Crystal, Space group, Case, Method, Remark, Result, expt.
rhombohedral hafnium aluminum carbide Hf5Al2C3, R-3m, under 4 GPa pressure, DFT (PBE), -, cell volume per atom 16 Å^3/atom, -
Ag5InSn2, Pmm2, +2.4% biaxial strain in the (010) plane, DFT (PBE), -, a-axis length 4.990 Å; b-axis length 6.193 Å; lattice constant c 5.442 Å; ρ 8.803 g/cm3; average nearest-neighbor distance ⟨dNN⟩ 3.003 Å; shortest In–neighbor distance in the first coordination shell 2.999 Å, -
cubic nickel zirconium fluoride NiZrF6, Fm-3m, -, PET-OMat-S (machine-learned potential), -, cell volume per atom 16 Å^3/atom, -
tetragonal lead aluminum tantalum oxide Pb2AlTaO6, P4/mmm, -, HSE06@PBE, -, calculated energy band gap 3.0 eV, -
WSSe, -, two-dimensional crystal, DFT (PBE), doubtful, E_vac − E_VBM 5.8 eV, -
La2ScAlO6, P4/mmm, at 2.5 GPa, HSE03, -, calculated energy band gap 4.1 eV, -
Ti2Si3C5, P3m1, at 8 GPa, r2SCAN meta-GGA, -, calculated Eg (direct) 1.465 eV, -
rhombohedral BiFeO3, R3c, +2.25% biaxial strain in the (0001) plane, r2SCAN meta-GGA, doubtful, E_strained − E_unstrained 11.44 meV/atom, -
TaNb3VN5, Cm, -1.2% biaxial strain in the (001) plane, r2SCAN meta-GGA, -, a-axis length 7.502 Å; b-axis length 2.884 Å; lattice constant c 9.934 Å; ρ 9.399 g/cm3; average nearest-neighbor distance ⟨dNN⟩ 2.155 Å; shortest Nb–neighbor distance in the first coordination shell 2.139 Å, -
tetragonal barium titanium tin oxide Ba2TiSnO6, P4/mmm, +3% strain applied along the [001] axis, GLLB-SC, -, calculated Eg (direct) 4.396 eV, -
InAsO4, P3121, -, DFT (PBE), doubtful: it includes the strain energy of another functional's geometry, E_form -1.3 eV per atom, InAsO4 (phase not stated): formation enthalpy = -233.8 kcal/mol (298 K)
cubic Sr-In compound Sr3In, Fm-3m, -, PBE+D3, -, E_form -0.2 eV per atom, -
orthorhombic cadmium zinc tin oxide CdZnSnO4, Pmma, -, HSE06 hybrid DFT, -, calculated Eg (direct) 2.040 eV, -
BiSbTe3, Immm, -, r2SCAN meta-GGA, doubtful: it includes the strain energy of another functional's geometry, E_form 0.0 eV per atom, -
CoPdSi2, P21, -, DFT (PBEsol), -, avg. NN distance at the Pd site (13 neighbors) 2.651 Å, -
monoclinic ordered GaP0.875As0.125, Cm, -, DFT (PBE), -, cell volume per atom 21 Å^3/atom, -
orthorhombic lead titanate, Amm2, -, DFT (PBEsol), -, hole effective mass (harmonic mean over directions) 0.449 m₀, -
Pd2Ni6Ge7Si, Pm, -1% biaxial strain in the (001) plane, rSCAN, -, density of states N(E) averaged over approximately EF ± 0.4 eV 0.301 states/eV per atom, -
monoclinic ordered In0.375Al0.625Sb, Cm, -, BLYP+D3, -, hole effective mass (harmonic mean over directions) 0.123 m₀, -
cubic magnesium copper arsenide Mg3Cu3As4, P-43m, -, PET-OMAD-S (machine-learned potential), -, K0 69 GPa, -
triclinic ordered In0.5Al0.5Sb0.25P0.25As0.5, P1, -, PET-OMAD-S+D3(BJ) (machine-learned potential), -, cell volume per atom 25 Å^3/atom, -
SnGeSi, P3m1, +1.2% uniaxial strain along [0001], PET-MAD-S 1.6 (machine-learned potential), -, cell volume per atom 26 Å^3/atom, -
perovskite potassium nickel trifluoride, Pm-3m, ε_biax = +0.8% in the (001) plane, HSE06 hybrid DFT, doubtful, calculated energy band gap 0.0 eV, "unstrained KNiF3 (cubic perovskite, Pm-3m): band gap = 6.2 eV (approximate value)"
α-aluminum hydride, -, -2.25% biaxial (10-10) strain at constant perpendicular cell length, GW (G₀W₀@PBE), -, calculated Eg (direct) 5.096 eV, "unstrained AlH3 (R-3c): optical gap = 3.72 eV (powder, UV-vis diffuse reflectance absorption edge)"